Computed values

At the PBE level, ordered InP$_{0.4}$As$_{0.6}$ (Imm2, #44) (-1% biaxial strain in the (010) plane) shows a strain energy of 1.879 meV/atom and a direction-averaged in-plane stress σ$_{ip}$ (positive for tension) of -1.071 GPa. According to rev-vdW-DF2, MnFeP$_2$S$_6$ (C2, #5) has a net magnetic moment μ of 0.78 μB/atom. According to LDA, CsPbI$_2$Br (Pmmm, #47) (started as Pmmm) has a formation energy of -1.34 eV per atom. According to PET-OMat-S (machine-learned potential), the platinum cadmium tin antimonide Pt$_3$Cd$_3$SnSb (Pm, #6) has a frequency of the lowest Γ-point optical mode (negative values denote imaginary frequencies) of 42.10 cm-1. At the r²SCAN level, Pb$_2$Cd$_2$SeTe$_3$ (Pmmm, #47) (remark: doubtful) shows a mean density of states in a window of roughly ±0.2 eV centred on E$_F$ of 0.159 states/eV per atom. According to AM05, SnSi2Ge3 (I-4m2) (remark: doubtful: the gap is so narrow that the bands may be inverted) has an electron effective mass m* of 0.08 m0. According to SevenNet-l3i5+D3(BJ) (machine-learned potential), Mg3H4O5 (P-3m1) (+2% uniaxial strain along [1-100]) has a strain energy of 1.601 meV/atom and a uniaxial tensile stress (negative in compression) of 3.105 GPa. At the PBE+D3(BJ) level, zinc blende InSb (-2% uniaxial strain along [001]) shows a strain energy of 1.384 meV/atom and a uniaxial tensile stress (negative in compression) of -0.644 GPa. At the PET-MAD-S 1.6+D3(BJ) (machine-learned potential) level, ScGaN2 (P4/mmm) (+0.8% uniaxial strain along [110]) shows a cell volume per atom of 10.4 Å3/atom. According to PBEsol, ordered NaBr$_{0.75}$Cl$_{0.25}$ (Pm$\bar{3}$m, #221) has a frequency of the lowest Γ-point optical mode (negative values denote imaginary frequencies) of 58.73 cm-1. At the PBE level, alpha-NaCoO$_2$ (at 10 GPa) shows a cell volume per atom of 9.1 Å3/atom. At the LAK level, the indium manganese fluoride InMnF$_3$ (R3m, #160) shows an electron effective mass m* of 0.43 m0. According to PBE+D3(BJ), Ni$_3$TeP$_3$Cl$_3$ (R3, #146) (+1.6% uniaxial strain along [0001], other dimensions held) has a mean nearest-neighbor separation of 2.258 Å, a distance from nickel to the closest atom in its first coordination shell of 2.124 Å and a longest Ni–X distance (X = first-shell neighbor) of 2.413 Å. At the PBE level, TaW (R-3m) shows a formation energy of 0.33 eV per atom. According to LDA, a sheet of BiSbTe3 (+1% biaxial strain in its plane) has a strain energy of 1.416 meV/atom and a mean in-plane 2D stress (positive = tensile) of 0.755 N/m. According to PBE0@PBE, a freestanding sheet of bismuth telluride Bi$_2$Te$_3$ has a calculated lowest direct band-gap energy E$_{dir}$ of 2.427 eV. At the SevenNet-0 (machine-learned potential) level, ordered In$_{0.5}$Ga$_{2.5}$P$_2$ (R3m, #160) shows a formation energy of -0.28 eV per atom. According to WC, the Pt-Ni-Ru compound PtNiRu$_2$ (C2/m, #12) (on the lattice of PtNiCu2) has a mean density of states in a window of roughly ±0.2 eV centred on E$_F$ of 1.238 states/eV per atom and a mean Fermi speed of 3.442 10⁵ m/s. According to LDA, Ag (Fm$\bar{3}$m, #225) has a mean density of states in a window of roughly ±0.2 eV centred on E$_F$ of 0.270 states/eV per atom and a mean Fermi speed of 14.01 10⁵ m/s. At the r²SCAN level, CsCl-type AgLa (Pm$\bar{3}$m, #221) shows a cell volume per atom of 27.8 Å3/atom. As measured, it has a volume of 26.58 Å³/atom (diffraction). According to PBEsol, Ti2NbN3 (C2/m) (-3% biaxial strain in the (001) plane) has a lattice parameter a of 15.19 Å, a unit-cell edge length b of 2.920 Å, a lattice constant c of 5.355 Å, a crystallographic density D$_x$ of 6.797 g/cm3, a mean nearest-neighbor separation of 2.085 Å and a distance from titanium to the closest atom in its first coordination shell of 2.055 Å. At the PBE level, MgGeSb2 (Pna21) shows an electron effective mass m* of 0.05 m0. At the PBEsol level, tetragonal HfO$_2$ shows a frequency of the lowest Γ-point optical mode (negative values denote imaginary frequencies) of 104.4 cm-1. At the LAK level, Sr2InTaO6 (I4/m) shows a calculated band gap of 5.10 eV. Experimentally, Sr2InTaO6 (P21/c) has a band gap of 3.84 eV (powder, diffuse reflectance).